With HSE06+D3(BJ), we obtain for ZrTiPtS6 in P3m1 a V/N of 19.0 A^3/atom.
With SevenNet-0 (machine-learned potential), we obtain for SrZnO2 (strontium zinc oxide) in R-3m an enthalpy of formation of -2.03 eV atom⁻¹.
With HSE06 hybrid DFT, we obtain for Zr3S2SeTe3 in R3 (remark: doubtful: it includes the strain energy of another functional's geometry) an enthalpy of formation of -1.36 eV atom⁻¹.
Calculations on AgAuMg2Ba in Fmm2 with MACE-MPA-0 (machine-learned potential) yield a V/N of 26.4 A^3/atom.
Calculations on Mg4Se3Te in Cm (+1% uniaxial strain along [010]) with LMBJ yield a calculated direct band gap of 3.269 eV.
With HSEsol, we obtain for Zn3Ag2Sc in P6/mmm (lattice parameters set to ScPd2Zn3 values) a calculated energy gap of 0.00 eV.
With r2SCAN meta-GGA, we obtain for diyttrium carbide electride in R-3m ((0001)-plane biaxial strain: -0.8%) a lowest optical phonon frequency at Γ (imaginary shown as negative) of 130.8 1/cm.
Calculations on Zn3Cd4S5Te2 in R3m ((0001)-plane biaxial strain: +0.5%) with PET-OMat-S+D3(BJ) (machine-learned potential) (remark: without LO-TO splitting) yield a highest phonon wavenumber at q = 0 (without LO–TO splitting) of 320 1/cm.
With r2SCAN meta-GGA, we obtain for BaPb2S3 in Immm (remark: doubtful) a directionally averaged hole effective mass (harmonic mean) of 0.370 m_0.
With DFT (PBEsol), we obtain for RuTiK2O6 in Amm2 an enthalpy of formation of -1.84 eV atom⁻¹.
Calculations on AlGaZnS2O2 in C2 ((001)-plane biaxial strain: +2%) with DFT (PBEsol) (remark: without LO-TO splitting) yield a highest phonon wavenumber at q = 0 (without LO–TO splitting) of 666 1/cm.
With r2SCAN meta-GGA, we obtain for InAlSc in F-43m an e-ph coupling constant of 0.378 and a mean free path of electrons at 300 K of 4.918 nm.
Calculations on PtScMg in I4mm with HSE06 hybrid DFT (remark: without LO-TO splitting) yield a highest phonon wavenumber at q = 0 (without LO–TO splitting) of 342 1/cm.
Calculations on Mo2SSe2Te in R3m ((0001)-plane biaxial strain: +1.2%) with LC-ωPBE yield a calculated direct band gap of 3.968 eV.
Calculations on Au2Ba in P6/mmm with HSE06 hybrid DFT yield a lowest optical phonon frequency at Γ (imaginary shown as negative) of 47.73 1/cm.
With MACE-MPA-0 (machine-learned potential), we obtain for BaCaIr2Ge6 in Amm2 (at 9 GPa) a V/N of 19.3 A^3/atom.
With rVV10, we obtain for TiMoReS6 in Cm a V/N of 18.5 A^3/atom.
With r2SCAN meta-GGA, we obtain for stannite-type ZnCu2SiTe4 (uniaxial [110] strain of -1.5%) an a-axis length of 5.934 Å, a c-axis length of 12.00 Å, a ρ of 5.747 g cm⁻³, an average distance from each atom to its closest neighbor of 2.564 Å, a minimum distance from Zn to its nearest neighbors of 2.655 Å and a longest Zn–neighbour distance in the first coordination sphere of 2.670 Å. As measured, unstrained ZnCu2SiTe4 (stannite, I-42m) has a density of 5.77 g/cm³ (300 K, X-ray). As measured, unstrained ZnCu2SiTe4 (tetragonal, I-42m) has a = 5.972 Å.
With HSE06 hybrid DFT, we obtain for ZnHgS2 in Pna2_1 ((001)-plane biaxial strain: +2%) an a-axis length of 7.052 Å, a b-axis length of 8.179 Å, a c-axis length of 6.468 Å, a ρ of 5.877 g cm⁻³, an average distance from each atom to its closest neighbor of 2.422 Å and a minimum distance from Zn to its nearest neighbors of 2.364 Å.
With B3PW91, we obtain for Gd3Na2InS6 in C2/m a calculated energy gap of 1.85 eV.
With DSH, we obtain for HgSr2O2Cl2 in C2/m a calculated energy gap of 6.63 eV.
With WC, we obtain for Ga3Ca2Sr in P4/mmm a V/N of 25.2 A^3/atom.
Calculations on NbNaS2 in P6_3/mmc with PET-OMAD-S (machine-learned potential) yield a V/N of 17.5 A^3/atom. As measured, it has a volume of 17.81 Å³/atom (diffraction).
With TASK, we obtain for chalcopyrite zinc germanium arsenide in I-42d a calculated energy gap of 1.08 eV. In experiments on it, the band gap is 1.15 eV (chalcopyrite, at Γ).